First-principles data

crystal & symmetry & system & expt. & theory & remark & result \\
\hline
orthorhombic Mg$_{2}$AlSi$_{2}$ & Immm & ε_[010] = -0.8%, uniaxial & - & PBEsol & - & DOS within ~0.2 eV of E$_{F}$ 0.347 states/eV per atom; energy difference ΔE with respect to the unstrained lattice 0.604 meV/atom; uniaxial stress (tension positive) -1.425 GPa \\
trigonal ordered Ta$_{0.5}$Nb$_{0.5}$S$_{2}$ & P$\bar{3}$m1 & (0001) biaxial strain, ε = +1% & - & rVV10 & - & DOS within ~0.4 eV of E$_{F}$ 0.709 states/eV per atom; energy difference ΔE with respect to the unstrained lattice 3.089 meV/atom; average of the two in-plane principal stresses (tension taken as positive) 2.287 GPa \\
PbLaAgSe3 & P21/m & in the BaLaAgSe3 lattice & - & r2SCAN & - & strong optical absorption onset E$_{onset}$ at 10 μm⁻¹ 2.349 eV; optical reflectivity at a wavelength of 589 nm 31.40 %; n at 589 nm 3.531; k (589 nm) 0.243; n at 193 nm 1.377; k (193 nm) 1.752 \\
orthorhombic ordered GeAs$_{0.5}$P$_{0.5}$ & Amm2 & - & - & MS2 & - & computed E$_{gap}$ 0.00 eV \\
triclinic GaAlSTeSe & P1 & 36% unlike-species pairs, P1 ordering & - & r2SCAN+D3(BJ) & doubtful: it includes the strain energy of another functional's geometry & formation enthalpy -0.77 eV per atom \\
Y5Nb2O12 & C2/m & - & - & MACE-MPA-0 (machine-learned potential) & - & formation enthalpy -3.42 eV per atom \\
CoIn2 & Fddd & - & - & mBEEF & - & computed E$_{gap}$ 0.00 eV \\
hexagonal barium titanium selenide & - & - & - & r2SCAN & - & average volume per atom 26.3 A^3/atom \\
rhombohedral Nb$_{2}$PtAl$_{3}$ & R$\bar{3}$m & - & - & r2SCAN+SOC & - & DOS within ~0.2 eV of E$_{F}$ 0.453 states/eV per atom \\
rhombohedral PNi$_{2}$GaO$_{6}$ & R3 & - & - & HSE06 & - & average volume per atom 8.9 A^3/atom \\
rhombohedral Sn$_{3}$Cd$_{2}$S$_{5}$ & R3m & - & - & EV93 & - & hole conductivity effective mass (directional harmonic mean) 0.882 m_0 \\
HfSn4Se10 & P-3m1 & -0.5% biaxial strain in the (0001) plane & - & r2SCAN+D3(BJ) & - & average volume per atom 25.9 A^3/atom \\
tetragonal ordered TiCoCuGa$_{0.5}$Al$_{0.5}$ & P$\bar{4}$m2 & - & - & SevenNet-l3i5 (machine-learned potential) & doubtful: it relaxed to a cell whose proportions differ from the given one's by over 8% & bulk elastic modulus 148 GPa \\
trigonal Ga$_{3}$Se$_{2}$S & P3m1 & at a pressure of 3 GPa & - & PET-OMat-S+D3(BJ) (machine-learned potential) & - & Voigt–Reuss–Hill shear modulus 30.14 GPa; VRH Young's modulus 76.17 GPa; elastic stiffness coefficient c$_{11}$ 120.5 GPa; elastic stiffness coefficient c$_{12}$ 36.53 GPa; elastic stiffness coefficient c$_{13}$ 25.21 GPa; elastic stiffness coefficient c$_{33}$ 80.20 GPa \\
hexagonal MnNi$_{6}$Zn & P$\bar{6}$m2 & -3.6% [1$\bar{1}$00] uniaxial strain, lateral dimensions fixed & - & PBEsol & - & DOS within ~0.2 eV of E$_{F}$ 1.085 states/eV per atom; spin polarization P close to the Fermi level -24.48 %; max. atomic spin moment m$_{s}$ 2.891 Bohr magnetons; uniaxial stress (tension positive) -13.15 GPa \\
tetragonal HfV$_{2}$WO$_{10}$ & P4 & at a pressure of 10 GPa & - & HSE06 & doubtful: two programs disagree under PBEsol & optical reflectivity at a wavelength of 589 nm 15.17 %; k (193 nm) 1.304 \\
Ag3BiO4 & P-43m & - & - & HSE06 & - & computed E$_{gap}$ 0.00 eV \\
tetragonal ordered Ga$_{0.8}$Al$_{0.2}$As & I$\bar{4}$ & (001) biaxial strain, ε = +1% & - & SCAN & - & average volume per atom 23.1 A^3/atom \\
CrIr2Ni9 & P4/mmm & - & - & HSE06 & doubtful & average volume per atom 12.0 A^3/atom \\
triclinic C$_{20}$H$_{20}$F$_{6}$O$_{4}$PS$_{12}$ & P$\bar{1}$ & ε_[010] = +0.75%, uniaxial & C20H20F6O4PS12 (P-1): a = 5.781, b = 9.22, c = 15.784 Å (single crystal, 293 K, single-crystal X-ray diffraction, on the paper's own axes) & r2SCAN+D3(BJ) & - & a-axis lattice constant 5.698 Å; cell length b 8.957 Å; unit-cell edge length c 15.84 Å; theoretical density 1.918 g cm⁻³; average nearest-neighbour interatomic distance 1.326 Å; minimum first-shell coordination distance d$_{min}$ of H 1.085 Å \\
cubic NiRhPdGa & F$\bar{4}$3m & - & - & PET-OMat-S (machine-learned potential) & - & average volume per atom 13.6 A^3/atom \\
monoclinic In$_{2}$AlSb$_{2}$As & Cm & - & - & HSE06 & - & computed E$_{gap}$ 0.76 eV \\
monoclinic KLiCdO$_{2}$ & C2/m & - & - & LMBJ & - & CBM effective mass 0.58 m_0 \\
orthorhombic MoInO$_{4}$ & Cmmm & - & - & WC & - & magnetic moment 0.17 μB/atom \\